With HSE06 hybrid DFT, we obtain for Ni₃O₄ [#65] a largest atomic moment of 1.69 μB, a magnetisation of 0.00 T and a lead of parallel spins over the best other order of -94 meV per magnetic atom.
With the learned potential PET-OMATPES, at its own relaxed structure and not DFT's, we obtain for KVO₂ [#166] a volume in a learned potential, at its own relaxed structure of 12.31 Å³ per atom, a formation energy in a learned potential, at its own relaxed structures of -2.269 eV per atom and an energy above rivals in a learned potential, at its own relaxed structures of 44 meV per atom.
Calculations on InMo3Se3 [P63/m] with a Pourbaix diagram (r2SCAN, with tabulated energies of ions and oxides) yield a share of its atoms other than O and H that dissolve or leave as gas at pH 0 and 0 V of 36 %, a volume of the solids with oxygen that it turns into at pH 0 and 0 V, over its own of 0.0 and a driving force to decompose in water at pH 0 and 0 V of 0.54 eV per atom.
Calculations on CsPt2S3 [R-3m] with DFT (PBE) yield a density of 6.38 g/cm³, an energy above competing phases of -48 meV/atom and a cohesive energy of 4.21 eV/atom.
Calculations on BiSbTe₂Se [#160] with r2SCAN+D4 yield a formation energy of -0.27 eV/atom.
With PET-MAD, by classical dynamics, we obtain for Na₃ScBr₆ [#14] (element: Na, temperature: 600, vacancies: 2) a log10 of Na's tracer diffusion coefficient (or its upper limit) at 600 K with 2% of its sites empty, in dynamics under a universal potential of -7.11 cm²/s, a log10 of Na's ionic conductivity (or its upper limit) at 600 K with 2% of its sites empty, in dynamics under a universal potential of -2.43 S/cm and an activation energy of Na's diffusion with 2% of its sites empty, in dynamics under a universal potential of 1.06 eV.
Calculations on SbBO₃ [#14] with r2SCAN meta-GGA yield a magnetic moment of 0.00 μB/atom.
Calculations on LaTiNbO₆ [#8] with r2SCAN meta-GGA yield a shear modulus of 56 GPa and a Young's modulus of 148 GPa.
Calculations on beryllium arsenide (Be₃As₂) [#115] with r2SCAN meta-GGA yield a density of 4.00 g/cm³, an energy above competing phases of 11 meV/atom and a cohesive energy of 3.59 eV/atom.
With r2SCAN with spin-orbit coupling in second variation, we obtain for LaMnRuO₆ [#149] an orbital moment of the most magnetic atom in r2SCAN of -0.017 μB.
Calculations on CaF₂·4H₂O [#1] with r2SCAN+D3 yield a calculated band gap of 6.49 eV.
Calculations on cobalt dioxide (CoO₂) [#87] with r2SCAN meta-GGA yield a bulk modulus of 155 GPa.
With DFT (PBE), we obtain for Ba₂Bi₂O₅ [#14] a volume of 19.8 Å³/atom.
Calculations on KPbF₃ [#161] with r2SCAN+rVV10 yield a magnetic moment of 0.00 μB/atom.
Calculations on K₄MnAsCl₃ [#129] with DFT (PBE) yield a largest atomic moment of 3.75 μB, a magnetisation of 0.00 T and a lead of parallel spins over the best other order of -437 meV per magnetic atom.
Calculations on rutile ruthenium dioxide (no spin) with r2SCAN meta-GGA yield a bulk modulus of 285 GPa. Measurements on RuO2 (P42/mnm) find a bulk modulus of 270 GPa (single crystal, high-pressure single-crystal X-ray diffraction).
With DFT (PBE), we obtain for TlSe-type indium monotelluride a formation energy of -0.29 eV/atom. Measurements on it find a formation enthalpy of -17.2 kcal/mol (298 K).
Calculations on Bi₂Ge₂S₅ [#164] with DFT (PBE) yield a calculated band gap of 0.73 eV.
With DFT (PBE), we obtain for RbCrCl3 [P63/mmc] a formation energy of -1.40 eV/atom.
With r2SCAN+U fit to orders, we obtain for titanium difluoride (TiF₂) [#136] (transition: Curie) a Curie-Weiss temperature by the fit to orders of 15 K.
Calculations on Na(ClO₄)Ne₄ [#216] with PBE0 yield a calculated least direct gap of 8.37 eV, a density of 2.04 g/cm³ and an energy above competing phases of 93 meV/atom.
Calculations on NiMnAl₂O₆ [#146] with r2SCAN+U yield a shear modulus of 137.9 GPa and a Young's modulus of 346 GPa.
Calculations on cubic antiperovskite Sr₃SiO (no spin) with r2SCAN meta-GGA yield a shear modulus of 42 GPa and a Young's modulus of 100 GPa.
Calculations on CaCeGa4 [P6/mmm] with r2SCAN meta-GGA (remark: the magnetic order is undecided) yield a magnetic moment of 0.00 μB/atom.